* La2CoAuC (P4/mmm): DFT (PBEsol) calculated Eg 0.00 eV
* VPt4Ge3 (I4/mmm), same cell size and shape as VRu4Ge3: PBEsol+DMFT calculated Eg 0.00 eV
* B2 strontium selenide: DD-RSH-CAM calculated Eg 2.42 eV [experimental value: SrSe (NaCl structure, Fm-3m): band gap = 3.81 eV (2 K, indirect, X-Gamma)]
* Al2W2O7 (C2/m), at a pressure of 2.5 GPa: HSE03 (remark: doubtful: the cell's symmetry or starting geometry may have kept it from a lower structure) calculated Eg 0.00 eV
* C6H4F8N2O6 (P-1), at a pressure of 2 GPa: HISS calculated Eg 7.21 eV
* Ga6PAs5 (C2), +3% uniaxial strain along [100]: DD-RSH-CAM calculated Eg 1.33 eV
* MnCu3Te2Se2 (Cmm2): DFT (PBEsol) calculated Eg 0.00 eV
* TiNiCu4Al2 (Pmmm): DFT (PBEsol) calculated Eg 0.00 eV
* Pb2Cd4Se3Te3 (Cm), at a pressure of 3 GPa: hybrid DFT (HSE06) calculated Eg 1.44 eV
* hexagonal tungsten mononitride (P-6m2), under +6.75% shear between [0001] and [1-100]: optB88-vdW calculated Eg 0.00 eV
* La8W2Te4SeS (C2/m), on the lattice of La8Sb2Te4SeS: hybrid DFT (HSE06) calculated Eg 0.00 eV
* CClN (I4mm): HSE06+D3 calculated Eg 7.11 eV
* beta-TeO2 (Pbca): HSE06+D3 calculated Eg 3.45 eV [experimental value: optical gap = 3.7 eV (optical absorption)]
* KNbO3 (Amm2), +1.5% shear strain between [001] and [100]: mBJ (remark: doubtful: the cells may differ in a second way, such as a distortion that only some of them made, so their differences needn't come from the stated change) calculated Eg 3.06 eV
* In3AlP3As (P3m1), under biaxial strain of -1.5% in the (0001) plane: hybrid DFT (HSE06) calculated Eg 1.38 eV
* α′-Ag3In (Pm-3m), +2.4% uniaxial strain along [110], other dimensions held: hybrid DFT (HSE06) calculated Eg 0.00 eV
* Sc5Pt4Mg (P4/mmm), on the lattice of Sc5Pt4Zn: DFT (PBEsol) calculated Eg 0.00 eV
* Na2CdSnCl6 (R3): optB86b-vdW calculated Eg 2.71 eV
* HfAu4 (I4/mmm), on the lattice of NbAu4: hybrid DFT (HSE06) calculated Eg 0.00 eV
* α-magnesium sesquicarbide, at a pressure of 6 GPa: hybrid DFT (HSE06) calculated Eg 2.40 eV
* Fe3GaZn2 (P4/mmm): hybrid DFT (HSE06) calculated Eg 0.00 eV
* Ta3N5 (Cmcm), +0.5% biaxial strain in the (100) plane: DFT (r2SCAN) calculated Eg 1.61 eV
* CuGeO3 (copper germanate) (P21/c), under biaxial strain of +3% in the (001) plane: DFT (r2SCAN) calculated Eg 0.00 eV [experimental value: unstrained CuGeO3 (Pmma): optical gap = 3.5 eV (roughly, at an unstated temperature, from the absorption edge)]
* Sr4Zn (I4/mmm), under biaxial strain of -1.2% in the (100) plane: hybrid DFT (HSE06) calculated Eg 0.00 eV